DFT results

Ba2HgO2Cl2 (space group C2/m) was studied in SCAN+rVV10, where its mean atomic volume equals 24.3 A^3/atom.
Within PBEsol, RbK2LaCl6 (space group R3) (+3% uniaxial strain along [0001]) is found to have an E_strained − E_unstrained of 0.968 meV atom⁻¹ and an applied uniaxial stress (σ > 0 for tension) of 0.300 GPa.
Within r²SCAN, CaB2SiO6 (space group R-3) (+1% biaxial strain in the (11-20) plane) (remark: without LO-TO splitting) is found to have a highest-frequency Γ mode without LO–TO splitting of 1260 cm^-1.
PdSn2 (space group Pnnm) was studied in BEEF-vdW, where its lowest q = 0 optical phonon frequency ν_opt (minus sign if imaginary) equals 38.48 cm^-1.
TaNi (space group P4/nmm) was studied in PET-OMat-S (machine-learned potential) (remark: without LO-TO splitting), where its highest-frequency Γ mode without LO–TO splitting equals 233 cm^-1.
Within SevenNet-l3i5 (machine-learned potential), Mg2Ru2O8ClF (space group Cm) (remark: doubtful: the cell and its end members may not have kept one structure) is found to have a MgRuO4F–MgRuO4Cl mixing energy (C2/m endmembers as reference) of 3.531 meV atom⁻¹.
TiNbZr4Zn6 (space group I4/mmm) was studied in SevenNet-l3i5 (machine-learned potential) (remark: doubtful: it relaxed to a cell whose proportions differ from the given one's by over 8%), where its mean atomic volume equals 17.8 A^3/atom.
Within PET-OMat-S (machine-learned potential), TaN (space group P63/mmc) is found to have a Γ-point frequency of the computational cell's topmost phonon branch of 625.5 cm^-1.
Within PET-MAD-S 1.6 (machine-learned potential), SrClBr (space group R-3m) (-0.5% biaxial strain in the (11-20) plane) is found to have an E_strained − E_unstrained of 0.253 meV atom⁻¹ and an average in-plane normal stress (+ tensile, − compressive) of -0.253 GPa.
AgPtAs (space group F-43m) was studied in HSE03+SOC, where its lowest q = 0 optical phonon frequency ν_opt (minus sign if imaginary) equals 128.2 cm^-1.
L12 CrCo3 (space group Pm-3m) was studied in PBEsol (remark: doubtful: the cells may be in different spin or electronic states, so their differences needn't come from the stated change), where its mean density of states in a window of roughly ±0.2 eV centred on EF equals 1.223 states/eV per atom, its average electron speed at the Fermi level equals 2.469 10⁵ m/s, its spin polarization ratio near the Fermi energy equals -28.24 % and its largest local magnetic moment (spin contribution) equals 1.139 Bohr magnetons.
Within PBEsol+D3(BJ), SOBr2 (space group P21/m) is found to have an average electron effective mass of 1.92 m0.
hexagonal CdTe was studied in HSE06 (remark: without LO-TO splitting), where its highest-frequency Γ mode without LO–TO splitting equals 141 cm^-1. Experimentally, CdTe (F-43m) has a highest zone-centre phonon of 141 cm⁻¹ (Raman scattering).
Within PBEsol, BaSrSnGe (space group Amm2) is found to have a formation energy per atom of -0.69 eV per atom.
Within PBEsol+D3(BJ), LiIn2SbTe2 (space group I-4m2) (+1.5% biaxial strain in the (110) plane) is found to have an E_strained − E_unstrained of 1.359 meV atom⁻¹ and an average in-plane normal stress (+ tensile, − compressive) of 0.540 GPa.
Bi2O2Se (space group I4/mmm) was studied in SCAN+rVV10, where its mean atomic volume equals 18.4 A^3/atom. Experiment gives it a volume of 18.49 Å³/atom (diffraction).